{"formula": "Ta2HfSiC4", "sg": "P3m1, #156", "xc": "MACE-MPA-0 (machine-learned potential)", "G_Hill [GPa]": 39.98, "VRH Young's modulus [GPa]": 111.0, "second-order elastic constant C11 [GPa]": 236.1, "second-order elastic constant C12 [GPa]": 135.7, "second-order elastic constant C13 [GPa]": 120.5, "second-order elastic constant C33 [GPa]": 255.9}
{"formula": "La2Ir2Ni", "sg": "Immm, #71", "xc": "DFT-HSE06", "atomic volume [Å^3/atom]": 20.8}
{"formula": "L10 AuCu", "sg": "P4/mmm, #123", "case": "ε_[001] = -0.8%, uniaxial", "xc": "DFT-r2SCAN", "remark": "doubtful: the k-mesh, or the interpolation on it, may be too coarse", "a-axis lattice constant [angstrom]": 2.817, "c lattice constant [angstrom]": 3.658, "distance from Cu to its farthest first-shell neighbor [angstrom]": 2.817, "average transverse strain [%]": 0.325, "experiment": "unstrained AuCu (P4/mmm): a = 2.8, c = 3.67 Å (X-ray diffraction)"}
{"formula": "Nb2W2RuC5", "sg": "P3m1", "xc": "PET-OMat-S (machine-learned potential)", "atomic volume [Å^3/atom]": 10.9}
{"formula": "In4AlN5", "sg": "Imm2", "xc": "DFT-HSE06", "hole effective mass (harmonic mean over directions) [m₀]": 0.798}
{"formula": "Ta4Mo3", "sg": "R-3m, #166", "xc": "DFT-r2SCAN", "density of electronic states g(E) within roughly 0.2 eV on either side of the Fermi level [states/eV per atom]": 0.715}
{"formula": "MgZn3Se3Te", "sg": "Amm2", "xc": "PET-MAD-S 1.6 (machine-learned potential)", "E_f [eV per atom]": -0.94}
{"formula": "IrNi2MgB", "sg": "P4/mmm, #123", "case": "same cell size and shape as IrNi2InB", "xc": "optB86b-vdW", "net magnetization [Bohr magnetons per atom]": 0.00}
{"formula": "K2Ca2BiAs", "sg": "P4mm, #99", "xc": "SevenNet-0 (machine-learned potential)", "atomic volume [Å^3/atom]": 37.4}
{"formula": "K2Te5", "sg": "C2/m", "xc": "DFT-r2SCAN", "hole effective mass (harmonic mean over directions) [m₀]": 0.342, "G_Hill [GPa]": 7.49, "VRH Young's modulus [GPa]": 19.57, "Voigt-Reuss-Hill Poisson ratio ν_VRH": 0.306, "aggregate compressional wave velocity V_P [km/s]": 2.446}
{"formula": "MgSc3Co2", "sg": "P4/mmm", "xc": "DFT-r2SCAN", "lowest zone-center optical phonon frequency (negative if imaginary) [cm⁻¹]": 101.3}
{"formula": "zircon-type ScVO4", "sg": "I4_1/amd, #141", "case": "at 2 GPa", "xc": "DFT-r2SCAN", "calculated direct gap E_g,dir [eV]": 3.032, "experiment": "ScVO4 (I41/amd) at ambient pressure: optical gap 3.49 eV (77 K, lowest band of the luminescence excitation spectrum)"}
{"formula": "SrInAlGe2", "sg": "P3m1, #156", "xc": "HISS", "density of electronic states g(E) within roughly 0.2 eV on either side of the Fermi level [states/eV per atom]": 0.035}
{"formula": "Cu3Sb", "sg": "I4/mmm", "xc": "DFT-PBEsol", "resistivity–mean free path product in the basal plane [10⁻¹⁶ Ω m²]": 8.088, "ρ × λ parallel to the c axis [10⁻¹⁶ Ω m²]": 8.111}
{"formula": "Cs2MgI2Cl2", "sg": "I4/mmm, #139", "case": "ε_[100] = -2.25%, uniaxial", "xc": "PET-MAD-S 1.6 (machine-learned potential)", "strain energy [meV per atom]": 1.375, "axial stress under uniaxial loading (tensile positive) [GPa]": -0.539}
{"formula": "SrSiN2", "sg": "I-42d, #122", "xc": "DFT-PBEsol", "effective mass of electrons [m₀]": 1.03}
{"formula": "Na2MgZrSe4", "sg": "P2/m, #10", "xc": "MACE-MPA-0 (machine-learned potential)", "E_f [eV per atom]": -1.29}
{"formula": "Pt2CdGa2", "sg": "P-3m1, #164", "xc": "DFT-r2SCAN", "E_f [eV per atom]": -0.53}
{"formula": "CaHN", "sg": "I4mm, #107", "xc": "optB88-vdW", "calculated VBM–CBM gap [eV]": 2.20}
{"formula": "Ti3WAl4", "sg": "C2, #5", "xc": "DFT-PBEsol", "lowest zone-center optical phonon frequency (negative if imaginary) [cm⁻¹]": 48.38}
{"formula": "BiScSeTe2", "sg": "R-3m, #166", "xc": "DFT (LDA)", "atomic volume [Å^3/atom]": 28.9}
{"formula": "MoWSeS3", "sg": "Cm, #8", "xc": "optB88-vdW", "remark": "doubtful: it includes the strain energy of another functional's geometry", "mixing energy relative to MoWSe4 and MoWS4 in the P-6m2 structure [meV per atom]": 2.073}
{"formula": "CaNi2AgZn2", "sg": "P-3m1, #164", "case": "same cell size and shape as CaAu2AgZn2", "xc": "DFT-HSE06", "density of electronic states g(E) within roughly 0.2 eV on either side of the Fermi level [states/eV per atom]": 0.384}
{"formula": "Sc2AuAl3", "sg": "Pmm2", "xc": "HSE12s", "density of electronic states g(E) within roughly 0.2 eV on either side of the Fermi level [states/eV per atom]": 0.476}
{"formula": "1T-HfSe2", "sg": "P-3m1, #164", "case": "ε_[11-20] = -2.4%, uniaxial", "xc": "DFT (LDA)", "atomic volume [Å^3/atom]": 22.8}
{"formula": "LaScTa2O8", "sg": "C2", "xc": "DFT-PBEsol", "remark": "without LO-TO splitting", "highest Γ-point phonon frequency [cm⁻¹]": 789}
{"formula": "TaW3CN3", "sg": "P3m1", "xc": "DFT-r2SCAN", "remark": "doubtful: it includes the strain energy of another functional's geometry", "E_f [eV per atom]": -0.16}
{"formula": "BeMg2CdTe4", "sg": "P-42m", "xc": "DFT-r2SCAN", "effective mass of electrons [m₀]": 0.19}
{"formula": "Cu3Pt", "sg": "Pm-3m", "xc": "DFT-r2SCAN", "atomic volume [Å^3/atom]": 12.5}
{"formula": "Rh7Al", "sg": "Fm-3m, #225", "xc": "SCAN", "density of electronic states g(E) within roughly 0.2 eV on either side of the Fermi level [states/eV per atom]": 0.914}
{"formula": "BaCuZn2", "sg": "R3m, #160", "xc": "OFR2", "density of electronic states g(E) within roughly 0.2 eV on either side of the Fermi level [states/eV per atom]": 0.583, "avg. Fermi velocity v_F [10⁵ m/s]": 5.224}
{"formula": "BaMg2S3", "sg": "Immm", "xc": "DFT-HSE06", "E_f [eV per atom]": -1.79}